According to revTPSS, CaLa2SiN (P4/mmm) has a computed band gap Eg of 0.00 eV.
According to DFT (LDA), Mo4TeSSe6 (Cm) (remark: doubtful: the k-points may have missed a band edge, or a crossing of bands) has a computed band gap Eg of 0.74 eV.
At the optB88-vdW level, Ba2MgPd (R3m) shows a computed band gap Eg of 0.00 eV.
According to HSE06+D3(BJ), Ca2GaAl (R3m) (lattice fixed to that of Ba2GaAl) has a computed band gap Eg of 0.00 eV.
At the TASK level, FrAgCu2TeSe (Cm) (1/1 superlattice) shows a computed band gap Eg of 2.18 eV.
According to GW (G0W0 from PBEsol), Sr2CdPbTe4 (P2/m) has a computed band gap Eg of 1.54 eV.
At the DFT-PBEsol level, Pb2MgSSe2 (Imm2) shows a computed band gap Eg of 0.41 eV.
According to r2SCANh, Rb3VO4 (I-42m) (on the lattice of K3VO4) has a computed band gap Eg of 4.92 eV.
At the WC level, KCaBi (P4/nmm) shows a computed band gap Eg of 0.90 eV.
According to r2SCAN+rVV10, MgTiN2 (I41/amd) (on the lattice of MgTaN2) has a computed band gap Eg of 0.21 eV.
At the DFT (LDA) level, Sc2Se (P6_3mc) shows a computed band gap Eg of 0.00 eV.
According to DFT (LDA), In2NAs (P-4m2) (-1.6% biaxial strain parallel to (001)) has a computed band gap Eg of 0.00 eV.
According to evGW0@r2SCAN, MgCuP (F-43m) has a computed band gap Eg of 1.21 eV.
Experiment gives ZnSe (F-43m) a band gap of 2.71 eV (direct). At the DFT-HSE06 level, zinc-blende ZnSe (F-43m) shows a computed band gap Eg of 2.44 eV.
According to GW (G0W0 from HSE06), Li3AsSe3S (Cm) has a computed band gap Eg of 3.49 eV.
According to DFT-HSE06, ZrVAu (P4/nmm) (under 2.5 GPa pressure) has a computed band gap Eg of 0.00 eV.
In the lab, BeSe (F-43m) shows a band gap of 4.2 eV. At the DFT-HSE06 level, zinc-blende BeSe (F-43m) shows a computed band gap Eg of 3.52 eV.
According to DFT-HSE06, V2MoCu (P4/mmm) has a computed band gap Eg of 0.00 eV.
Experimentally, unstrained SiC (α, P63mc) has a band gap of 3.03 eV (0 K). At the GLLB-SC level, SiC (silicon carbide) (Imm2) (-1.6% biaxial strain parallel to (100)) shows a computed band gap Eg of 1.28 eV.
According to DSH, Li3Ti3Ir3SnSi2 (Imm2) has a computed band gap Eg of 1.79 eV.
At the DFT-PBEsol level, YP5 (yttrium pentaphosphide) (P2_1/m) (uniaxially strained by -0.8% along [010]) shows a computed band gap Eg of 0.00 eV.
According to DFT (LDA), half-Heusler NbIrGe has a computed band gap Eg of 0.57 eV.
According to DFT (LDA), RbAgSnCl6 (P312) (lattice fixed to that of CsAgSnCl6) has a computed band gap Eg of 1.33 eV.
At the DFT-r2SCAN level, ZnGa2SiAs4 (I-42m) (+2% biaxial strain in the (100) plane) shows a computed band gap Eg of 1.02 eV.
According to CAM-B3LYP, Ge2As2Te5 (P-3m1) (under uniaxial strain of -2.25% in the [11-20] direction, other dimensions fixed) (remark: doubtful) has a computed band gap Eg of 2.21 eV.
According to HSE12s, SrIrGe2 (R-3m) (+0.75% biaxial strain parallel to (0001)) has a computed band gap Eg of 0.00 eV.
According to HISS, Ti4Mo3Ir (Pmmm) has a computed band gap Eg of 0.00 eV.
According to HSE06@PBE, CdHgS2 (P3m1) (+2.4% biaxial strain in (0001), no Poisson relaxation) has a computed band gap Eg of 1.06 eV.
According to DFT-HSE06, Cd3Se2S (Cmc21) has a computed band gap Eg of 1.78 eV.
When BaZrN2 (P4/nmm) is measured, the band gap is 1.97 eV (polycrystal, optical absorption edge). According to DFT-HSE06, BaZrN2 (I-42d) has a computed band gap Eg of 3.16 eV.
According to DFT-HSE06, SrMgZnGa2 (I-4m2) (+1.5% biaxial strain in the (110) plane, other dimensions held) has a computed band gap Eg of 0.00 eV.
At the DSH level, Rb2Na2SeTe (P4mm) shows a computed band gap Eg of 3.58 eV.